1. BaCu2Ge (Pmmn): r²SCAN total magnetic moment per atom 0.0 μB per atom
2. Ba2O13Ti6 (C2/m): r²SCAN shear modulus G 71 GPa, Young modulus 182 GPa
3. Mo3Nb (Immm): r²SCAN volume per atom 16 Å³ per atom
4. C3Nb2Sc (P-3m1): r²SCAN ρ 6.37 g/cm³, energy above the convex hull of competing phases 7 meV atom⁻¹, atomisation energy per atom 7.35 eV atom⁻¹, DOS at the Fermi level 0.28 per eV per atom
5. Al2InP3 (Imm2): r²SCAN total magnetic moment per atom 0.0 μB per atom
6. BeHg3Se4 (I-42m): r2SCAN+rVV10 computed E_g^dir 0.30 eV
7. (221)-oriented AlRu2Sc surface (P4/mmm): r²SCAN work function φ 3.9 eV
8. HgGeTeO6 (P312): HSE E_form -1.1 eV atom⁻¹
9. B2O6SrZr (R-3): Boltzmann equation in r2SCAN Wigner coherence term as a fraction of the total lattice thermal conductivity at 300 K (r2SCAN, Boltzmann transport) 6.34 %, κ_L anisotropy (max/min) at 300 K from the r²SCAN phonon BTE 1.51, r2SCAN BTE phonon thermal conductivity κ_ph in the direction of poorest heat conduction at 300 K 3.44 W/(m K), mode-averaged phonon linewidth normalized by frequency at 300 K with the r2SCAN meta-GGA 2.3 %, Tr(κ_L)/3 at 300 K from DFT (r2SCAN) and the Boltzmann transport equation 4.62 W/(m K)
10. ordered Mg0.2Hg0.8Te (I-4m2): HSE cutoff MFP giving half of the total lattice thermal conductivity at 300 K by the BTE with the HSE06 hybrid functional 46.2 nm, relative weight of the four-phonon channel in the scattering of phonons that carry heat, from HSE06-based Boltzmann transport at 300 K 36.4 %
11. scheelite-type yttrium arsenate (I4_1/a): Boltzmann equation in r2SCAN Wigner coherence term as a fraction of the total lattice thermal conductivity at 300 K (r2SCAN, Boltzmann transport) 2.59 %, κ_L anisotropy (max/min) at 300 K from the r²SCAN phonon BTE 1.46, r2SCAN BTE phonon thermal conductivity κ_ph in the direction of poorest heat conduction at 300 K 8.88 W/(m K), mean phonon Γ/ω at 300 K (r2SCAN BTE) 1.05 %, Tr(κ_L)/3 at 300 K from DFT (r2SCAN) and the Boltzmann transport equation 11.60 W/(m K), average lattice thermal conductivity at 300 K for a grain size of 20 nm (r2SCAN) 5.05 W/(m K)
12. Al2Zn (P-3m1): rev-vdW-DF2 volume per atom 16 Å³ per atom
13. (01-15)-oriented C2Ti3 surface (R-3m): r²SCAN surface formation energy 2.1 J/m^2
14. (100)-oriented BiFNb2O6 surface (Imma): r²SCAN (remark: perhaps lowered by a distortion) surface formation energy 0.7 J/m^2
15. ilmenite-type cadmium titanium oxide: HSE computed band gap 4.7 eV [experimental value: CdTiO3 (R-3): band gap 3.98 eV (film, 125.07 nm, UV-Vis transmission)]
16. Nb2O6Y (C2/m): r2SCAN+rVV10 shear modulus G 57 GPa, Young modulus 150 GPa